HSE06 run on chalcopyrite CuGaTe2 in I-42d finished: computed bandgap = 1.32 eV; vs expt.: band gap 1.24 eV (chalcopyrite)
r2SCAN+rVV10 run on Gd2Ni2Al in #71 finished: computed bandgap = 0.00 eV
HSE06 run on SrCrReO6 in #149 finished: computed bandgap = 2.40 eV
HSE06 run on SmSnF7 in #14 (remark: 4f levels left out) finished: computed bandgap = 7.66 eV
DD-RSH-CAM with spin-orbit coupling run on NaBiS2 in #166 finished: computed bandgap = 1.71 eV; vs expt.: NaBiS2 (alloy, Fm-3m): band gap 1.4 eV (nanostructure, optical absorption)
r2SCAN+U run on SrNiTeO6 in P312 finished: computed bandgap = 1.94 eV
r2SCAN run on V72SnGe23N24 in Fmm2 finished: computed bandgap = 0.00 eV
HSE06 run on Hg4BeSe5 in #82 finished: computed bandgap = 0.62 eV
HSE06 run on MgZr3N4 in #139 finished: computed bandgap = 0.00 eV
r2SCAN+rVV10 run on CdWN2 in #186 finished: computed bandgap = 0.00 eV
HSE06+D3 run on ordered MgTe0.75Se0.25 in #115 finished: computed bandgap = 3.16 eV
HSE06 run on Pb9Ti7O32 in #42, non-spin-polarized finished: computed bandgap = 2.41 eV
HSE06 run on CuHf7Zr8O32 in I-42m finished: computed bandgap = 2.07 eV
HSE06 run on Ag10Si3S11 in #2 finished: computed bandgap = 2.07 eV
DD-r2SCANH with spin-orbit coupling run on Cs3Ca2Br7 in #139 finished: computed bandgap = 7.23 eV
HSE06 run on AgHg2InSe4 in #8 finished: computed bandgap = 0.21 eV
HSE06 run on La2GeS in #166 finished: computed bandgap = 0.00 eV
HSE06 run on kesterite Cu2ZnGeS4 finished: computed bandgap = 1.91 eV; vs expt.: optical gap 1.85 eV (kesterite, powder, 298 K, direct-transition Tauc plot, synthesized with 5% sulfur excess, diffuse reflectance)
r2SCAN run on Cu4Hg8Ga3NbS16 in #82 finished: computed bandgap = 0.00 eV
r2SCAN run on Hf2AlSi in #38 finished: computed bandgap = 0.00 eV
r2SCAN run on Sr2Au5Sn3 in #72 finished: computed bandgap = 0.00 eV
r2SCAN run on LaNi2Al3 in #191 finished: computed bandgap = 0.00 eV
r2SCAN run on natisite-type Li2TiSiO5 finished: computed bandgap = 3.84 eV
HSE06 run on TaNb2O6 in P42/mnm finished: computed bandgap = 0.00 eV
HSE06 run on SrSn3Se4 in #6 finished: computed bandgap = 0.89 eV
evGW0 run on calcite-type GaBO3 finished: computed bandgap = 7.58 eV
HSE06 run on Li3PaS4 in P2/c finished: computed bandgap = 2.75 eV
HSE06 run on Ag2HgSiSe4 in #82 finished: computed bandgap = 1.29 eV
r2SCAN+rVV10 run on AgMgGaTe3 in #122 finished: computed bandgap = 1.28 eV
DD-r2SCANH with spin-orbit coupling run on AgMgGaSe3 in C2221 finished: computed bandgap = 2.41 eV
DD-r2SCANH with spin-orbit coupling run on BaLaCuSe3 in #62 finished: computed bandgap = 2.23 eV
HSE06 run on Bi4SiSe7 in #164 finished: computed bandgap = 0.85 eV